First-principles data

| Compound | Space group | Case | measured | Functional | Remark | Calculated band gap [eV] |
|---|---|---|---|---|---|---|
| molybdenum dioxide | - | nanosheet | - | HSE06@PBE | - | 1.7 |
| hexagonal tin dioxide | P6222 | - | SnO2 (rutile, P42/mnm): band gap = 3.8 eV (powder, UV-vis-NIR diffuse reflectance) | PW91 | - | 1.6 |
| rhombohedral ordered MgSn0.5Ge0.5O3 | R3 | - | - | GW (G0W0@PBE) | - | 5.4 |
| trigonal ordered SnS1.75Se0.25 | P3m1 | - | - | HSE06@PBE | - | 1.4 |
| orthorhombic CdSnZn2O4 | Imm2 | - | - | DFT-PBEsol | - | 0.7 |
| rhombohedral Pb7S2Se5 | R-3m | - | - | DFT-HSE06 | - | 0.9 |
| tetragonal Ba122 | I4/mmm | under biaxial strain of -1.5% in the (001) plane | unstrained BaFe2As2 (phase not stated): band gap = 0 eV (a metal, no gap) | WC | doubtful | 0.0 |
| Au2P3 | C2/m | +4.5% uniaxial strain along [001] | - | DFT-PBEsol | - | 0.0 |